DFT results

crystal  symmetry  system  method  mean atomic volume [Å³/atom]  measured
Ag2NbRh  P4/mmm, no. 123  -  PBEsol  16  -
LaSiZn  P-6m2, no. 187  -  r2SCAN-L  22  -
CN3Nb3V  P3m1, no. 156  -  r²SCAN  10  -
Ag2AuZn  I4/mmm, no. 139  -  optB88-vdW  17  -
B2InZr2  Cmmm, no. 65  -  r2SCAN-L  15  -
CaIn2P2  R-3m, no. 166  -  PBEsol  24  CaIn2P2 (P63/mmc): volume = 24.39 Å³/atom (90 K, diffraction)
Ge3LaPt  I4mm, no. 107  uniaxial strain ∥ [001]: +1.5%  HSE12s  20  -
Mo3V  Immm, no. 71  -  PBEsol  15  -